First-principles data

LaZn2 (Imma)
functional: the RPA on formation and cohesion (on PBEsol's orbitals)
formation energy from exact exchange plus RPA correlation (EXX+RPA): -0.35 eV/atom
lab value: formation enthalpy -101.1 kJ/mol (powder, 298 K, solution calorimetry in liquid tin)

zinc-blende GaAs (F-43m)
functional: the RPA on formation and cohesion (on PBEsol's orbitals)
formation energy from exact exchange plus RPA correlation (EXX+RPA): -0.42 eV/atom
E_coh (RPA): 3.15 eV/atom
lab value: formation enthalpy -17 kcal/mol (298 K), cohesive energy 3.3 eV per atom (zincblende)

Ca2CoNiSi6 (Amm2)
functional: the RPA on formation and cohesion (on PBEsol's orbitals)
remark: from ferromagnetic hcp Co
formation energy from exact exchange plus RPA correlation (EXX+RPA): -0.40 eV/atom

MgCoSi (P4/nmm)
functional: the RPA on formation and cohesion (on PBEsol's orbitals)
remark: from ferromagnetic hcp Co
formation energy from exact exchange plus RPA correlation (EXX+RPA): -0.33 eV/atom

Sc2AlSi2 (Immm)
functional: the RPA on formation and cohesion (on PBEsol's orbitals)
formation energy from exact exchange plus RPA correlation (EXX+RPA): -0.68 eV/atom
E_coh (RPA): 4.51 eV/atom

CaB2C2 (I4/mcm)
functional: the RPA on formation and cohesion (on PBEsol's orbitals)
formation energy from exact exchange plus RPA correlation (EXX+RPA): -0.41 eV/atom
E_coh (RPA): 5.69 eV/atom

CoP2 (P21/c)
functional: the RPA on formation and cohesion (on PBEsol's orbitals)
remark: from ferromagnetic hcp Co
formation energy from exact exchange plus RPA correlation (EXX+RPA): -0.52 eV/atom

LiRuGe (Pnma)
functional: the RPA on formation and cohesion (on PBEsol's orbitals)
formation energy from exact exchange plus RPA correlation (EXX+RPA): -0.29 eV/atom
E_coh (RPA): 4.16 eV/atom

Mg4Sb2O9 (P-3c1)
functional: the RPA on formation and cohesion (on PBEsol's orbitals)
formation energy from exact exchange plus RPA correlation (EXX+RPA): -2.38 eV/atom
E_coh (RPA): 4.54 eV/atom

half-Heusler ZrIrSb
functional: the RPA on formation and cohesion (on PBEsol's orbitals)
remark: from hcp Zr
formation energy from exact exchange plus RPA correlation (EXX+RPA): -1.04 eV/atom

ScZrB4 (P6/mmm)
functional: the RPA on formation and cohesion (on PBEsol's orbitals)
remark: from hcp Zr
formation energy from exact exchange plus RPA correlation (EXX+RPA): -0.98 eV/atom

Li5In (C2/m)
functional: the RPA on formation and cohesion (on PBEsol's orbitals)
remark: from fcc In
formation energy from exact exchange plus RPA correlation (EXX+RPA): -0.19 eV/atom